1. Cu16Zn8Ge7SiS32 (space group P-42m): r2SCANh net moment 0.00 μB/atom
2. pyrochlore La2Hf2O7 (space group Fd-3m): DFT-r2SCAN net moment 0.00 μB/atom
3. MnIn31Te16S32 (space group Cm): r2SCAN+rVV10 (remark: the magnetic order is undecided) net moment 0.05 μB/atom
4. Fe6Ga2B (space group Fm-3m): DFT-r2SCAN net moment 1.62 μB/atom
5. Tm2Pt (space group Pnma): DFT-r2SCAN (remark: 4f moments left out) net moment 0.00 μB/atom
6. MgHg4In2Te8 (space group I-4m2): r2SCAN+rVV10 net moment 0.00 μB/atom
7. Ba3HgIn (space group Cmcm): r2SCAN+rVV10 net moment 0.00 μB/atom
8. ErCu4Be (space group P-6m2): DFT-r2SCAN (remark: 4f moments left out) net moment 0.00 μB/atom
9. TaGa (space group Cmcm): DFT-r2SCAN net moment 0.00 μB/atom
10. tetradymite-type Sb2Te2Se: HSE06+D3 net moment 0.00 μB/atom
11. PtTa11N12 (space group R32): DFT-r2SCAN net moment 0.00 μB/atom
12. Cs2Ba2(CO3)3 (space group I213): DFT-r2SCAN net moment 0.00 μB/atom
13. RbBSe3 (space group P21/c): DFT-r2SCAN net moment 0.00 μB/atom
14. Cu7InCr8O32 (space group P-1): r2SCAN+U (remark: the magnetic order is undecided) net moment 0.08 μB/atom
15. BaGa2As2 (space group P21/c): DFT-r2SCAN net moment 0.00 μB/atom
16. Nd5Ge3N (space group P63/mcm): DFT-r2SCAN (remark: 4f moments left out) net moment 0.00 μB/atom
17. Chevrel-phase Mo3Te4: DFT-r2SCAN net moment 0.00 μB/atom
18. delafossite CuAlO2 (space group R-3m): DFT-r2SCAN net moment 0.00 μB/atom
19. MgTa2N3 (space group P63/mcm): r2SCANh net moment 0.00 μB/atom
20. magnesiochromite (MgCr2O4): r2SCAN+rVV10 net moment 0.00 μB/atom
21. PtCuGe24Si32P6 (space group P1): DFT-r2SCAN (remark: the magnetic order is undecided) net moment 0.01 μB/atom
22. FePd2Pt2 (space group I4/mmm): DFT-r2SCAN (remark: the magnetic order is undecided) net moment 0.00 μB/atom
23. Pb2ScSbO6 (space group Imm2): DFT-HSE06 net moment 0.00 μB/atom
24. Ag6HgIn (space group Amm2): DFT-r2SCAN net moment 0.00 μB/atom
25. Th2Mn12P7 (space group P-6): DFT-r2SCAN net moment 0.00 μB/atom
26. CdInAlS4 (space group I-4): r2SCAN+rVV10 net moment 0.00 μB/atom
27. Cs16Hg8I7Br24Cl (space group Cm): HSEsol net moment 0.00 μB/atom
28. pyrochlore Y2Mn2O7: r2SCAN+rVV10 net moment 0.55 μB/atom; vs measured: saturation moment per atom 0.4818 μB (powder, 5 K, magnetization versus field)
29. SrCdSi2P4 (space group I-4): DFT-r2SCAN net moment 0.00 μB/atom
30. Y5W2O12 (space group C2/m): r2SCAN+U+rVV10 (remark: the magnetic order is undecided) net moment 0.05 μB/atom
31. KCuIn2Se4 (space group Cmcm): r2SCAN+rVV10 net moment 0.00 μB/atom
32. MnAl6Si2 (space group P-62m): DFT-r2SCAN net moment 0.00 μB/atom